DFT results

Calculations on Cs2LiInCl6 (cesium lithium indium chloride) in No. 123 (biaxially strained by +1.6% in the (001) plane, cell otherwise fixed) with HSE06@PBE yield a theoretical bandgap of 2.36 eV.
In experiments on MoNa2O4 (Fd-3m), the volume is 13.50 Å³/atom (298 K, diffraction). Calculations on alpha-MoNa2O4 with PET-OMAD-S (machine-learned potential) yield an average volume per atom of 13.5 Å³ per atom.
With PET-OMat-S (machine-learned potential), we obtain for NbV2WSi8 in Pmmm a ΔH_f of -0.39 eV/atom.
Calculations on TaNb2VO10 (tantalum niobium vanadium oxide) in No. 6 with r2SCAN meta-GGA yield an average volume per atom of 13.5 Å³ per atom.